First-principles data

Task: estimate the HSE06 hybrid DFT result for KCaZrTaO6 (F-43m).
Answer: calculated band-gap energy 4.3 eV

Q: What does HSEsol give for CrNiSe2 (P-3m1) (uniaxial [1-100] strain of +1.6%, laterally clamped)?
A: The calculated band-gap energy is 0.0 eV.

Q: What does r2SCAN meta-GGA give for barium iron tantalate (Ba2FeTaO6) (P4/mmm) (uniaxial [110] strain of -4.5%, laterally clamped) (remark: not the ground state)?
A: The calculated band-gap energy is 0.0 eV.

Task: estimate the GW (G0W0 from PBEsol) result for GeSi2O6 (C2).
Answer: calculated band-gap energy 7.8 eV

Q: What does GFN1-xTB (tight binding) give for ordered Sn0.125Ge0.125Si0.75 (P3m1)?
A: The calculated band-gap energy is 0.0 eV.

Task: estimate the HSE06 hybrid DFT result for magnesium tin nitride (MgSnN2) (P3m1).
Answer: calculated band-gap energy 0.6 eV
Experiment gives MgSnN2 (alloy, Fm-3m) a band gap of 2.3 eV.

Q: What does HSE06@PBE give for CdHgS2 (R3m)?
A: The calculated band-gap energy is 1.0 eV.

Task: estimate the PBE0@PBE result for Ga5AlP6 (Cm) (+2% biaxial strain parallel to (001), zero out-of-plane strain).
Answer: calculated band-gap energy 2.8 eV

Q: What does GGA-PBEsol give for InFe3O6 (R3)?
A: The calculated band-gap energy is 0.5 eV.

Q: What does PBE0 give for ZnCd2Hg3S3Te3 (Cm) (+1% biaxial strain parallel to (001), zero out-of-plane strain)?
A: The calculated band-gap energy is 0.8 eV.

Q: What does GGA-PBEsol give for TiCoCu2 (P4mm) (at 6 GPa)?
A: The calculated band-gap energy is 0.0 eV.

Q: What does PBE0 give for ordered InTe0.5S0.5 (Fmmm) (uniaxially strained by -0.8% along [001])?
A: The calculated band-gap energy is 0.9 eV.

Task: estimate the PBE0@PBE result for GaAlS3 (Cc) (under biaxial strain of +0.75% in the (001) plane).
Answer: calculated band-gap energy 4.1 eV

Task: estimate the GGA-PBEsol result for LaY2N3 (P-3m1) (remark: doubtful: the gap is so narrow that the bands may be crossed or inverted).
Answer: calculated band-gap energy 0.1 eV

Q: What does GGA-PBE give for WMoC2 (Pmm2) (-1.6% uniaxial strain along [010])?
A: The calculated band-gap energy is 0.0 eV.
Measurements on unstrained WMoC2 (hexagonal, P-6m2) find a band gap of 0 eV (a metal, no gap).

Q: What does r2SCAN+rVV10 give for Hf3SSe5 (P3m1)?
A: The calculated band-gap energy is 0.8 eV.